r2SCAN meta-GGA gives Ag2AlSn3Ge3 (Pmma, orthorhombic) a ρ of 6.07 g/cm³ and a DOS at EF of 0.14 per eV per atom.
r2SCAN+U gives CuHfO3 (P63mc) a ρ of 8.37 g/cm³ and a formation energy with respect to competing phases of 186 meV atom⁻¹.
r2SCAN+rVV10 predicts that a (10-12)-oriented surface of Sr2AgHgSnSb (P3m1, trigonal) has a γ_surf of 0.77 J/m2.
r2SCAN+rVV10 predicts that CsSrBi (Pnma, orthorhombic) has a B0 of 20 GPa.
r2SCAN+U predicts that CaNiScO4 (P-1, triclinic) (remark: the magnetic order is undecided) has a total magnetic moment per atom of 0.14 μB/atom.
r2SCAN, harmonic predicts that Rh7IrAl8 (P4/mmm, tetragonal) has a lowest optical phonon frequency ω_opt(Γ) in r2SCAN (< 0 if imaginary) of 90 cm⁻¹, a frequency of the top phonon branch at Γ at the r2SCAN level, ignoring LO-TO splitting of 414 cm⁻¹, a lowest r2SCAN vibrational frequency among modes that double the unit cell (negative for an imaginary mode) of 49 cm⁻¹, a phonon ω_min (r2SCAN, negative if imaginary, else 0) of 0 cm⁻¹, a maximum phonon frequency (r2SCAN) of 421 cm⁻¹ and a r²SCAN mean phonon frequency of 238 cm⁻¹.
r2SCAN meta-GGA predicts that Ba3TiN3 (P63/m, hexagonal) has a B0 of 30 GPa.
r2SCAN meta-GGA gives BeSiP2 (I-42d, tetragonal) a total magnetic moment per atom of 0.00 μB/atom.
r2SCAN+U gives ScWO3 (R-3, rhombohedral) a B0 of 198 GPa.
r2SCAN+rVV10 predicts that PtOF2 (Pnnm) has a mean atomic volume of 11.7 Å³/atom.
r2SCAN+rVV10 predicts that NaInGeAs (R-3m, rhombohedral) has a shear modulus G of 29 GPa and an E-modulus of 70 GPa.
r2SCAN+rVV10 predicts that BaIn2BiSb (P2/m, monoclinic) has an E_form of -0.60 eV atom⁻¹.
r2SCAN+DMFT at 600 K with J = 0.57 eV and a fixed double counting gives MgTi4Mn2 (I4/mmm) (j: 0.57, double counting: fixed, bands: r2scan, kelvin: 600) a share of the density of states projected onto magnetic ions at the poorer gap edge in dynamical mean-field theory (0 if there is no gap or a wide band sets it) of 0.00 %.
r2SCAN+rVV10 predicts that Nb2MoTe4 (P61) has a ρ of 7.37 g/cm³, a formation energy with respect to competing phases of 37 meV atom⁻¹ and a cohesive energy of the solid of 4.66 eV atom⁻¹.
r2SCAN+rVV10 predicts that CuMnRhO4 (Imma, orthorhombic) has a shear modulus G of 55 GPa and an E-modulus of 151 GPa.
r2SCAN meta-GGA gives ZrVGe2 (Pnnm, orthorhombic) (remark: the magnetic order is undecided) a total magnetic moment per atom of 0.11 μB/atom.
r2SCAN meta-GGA gives LiBa3RuO6 (R-3c) a shear modulus G of 39 GPa and an E-modulus of 102 GPa.
r2SCAN meta-GGA predicts that AlSi3 (P-1, triclinic) has a calculated Eg of 0.00 eV.
diffusion Monte Carlo on cohesion (with LDA's fixed nodes, against r2SCAN+rVV10) predicts that BaSb2O6 (P-31m, trigonal) has a cohesive energy correction ΔE_coh from diffusion quantum Monte Carlo of -0.01 eV atom⁻¹.
r2SCAN meta-GGA gives Y5C3P (C2/m, monoclinic) a ρ of 4.72 g/cm³, a formation energy with respect to competing phases of 38 meV atom⁻¹, a cohesive energy of the solid of 5.92 eV atom⁻¹ and a DOS at EF of 0.30 per eV per atom.
r2SCAN+rVV10 gives Heusler Co2MnSi (Fm-3m, cubic) a total magnetic moment per atom of 1.25 μB/atom. Experiment gives Co2MnSi (Fm-3m) a saturation moment per atom of 1.268 μB (L2_1 full Heusler, 4 K, neutron diffraction).
r2SCAN meta-GGA predicts that Y2Ga4Ge3 (Cm) (no spin) has a mean atomic volume of 20.2 Å³/atom.
DFT (PBEsol) gives Ti6AlSb (Pm-3, cubic) a total magnetic moment per atom of 0.00 μB/atom.
r2SCAN+rVV10 predicts that AuF4 (P21/c, monoclinic) has a ρ of 6.94 g/cm³, a formation energy with respect to competing phases of 55 meV atom⁻¹ and a cohesive energy of the solid of 2.46 eV atom⁻¹.
r2SCAN meta-GGA predicts that Lu2Co3NiTl2 (Pmm2, orthorhombic) has a mean atomic volume of 17.7 Å³/atom.
r2SCAN meta-GGA predicts that a (01-15)-oriented surface of ThHf2Fe9 (R3m, rhombohedral) has a γ_surf of 2.07 J/m2.
r2SCAN meta-GGA gives MnCo2Ga4 (P4/mmm, tetragonal) a shear modulus G of 66 GPa and an E-modulus of 165 GPa.
derived from r2SCAN and from AFQMC on cohesion (with the RPA's size correction) predicts that LiPN2 (Pna21, orthorhombic) has an AFQMC cohesive energy density of 0.501 eV/Å³.
r2SCAN meta-GGA gives Ta2Ir5Si (P4/mmm, tetragonal) an E_form of -0.58 eV atom⁻¹.
r2SCAN meta-GGA gives a (110)-oriented surface of Fe5Si3 (P4/mmm, tetragonal) an E_vac − EF of 4.62 eV.
r2SCAN meta-GGA gives TiPd3Si3 (Pnma) a maximum local magnetic moment of 0.47 μB, a magnetisation μ0M of 0.00 T, an unsigned degree of spin polarisation at EF of 0.00 % and a magnetic energy difference ΔE = E_other − EFM (lowest-energy other order) of -6 meV per magnetic atom.
r2SCAN+U+rVV10 gives CoMoOF5 (P1, triclinic) a shear modulus G of 30 GPa and an E-modulus of 68 GPa.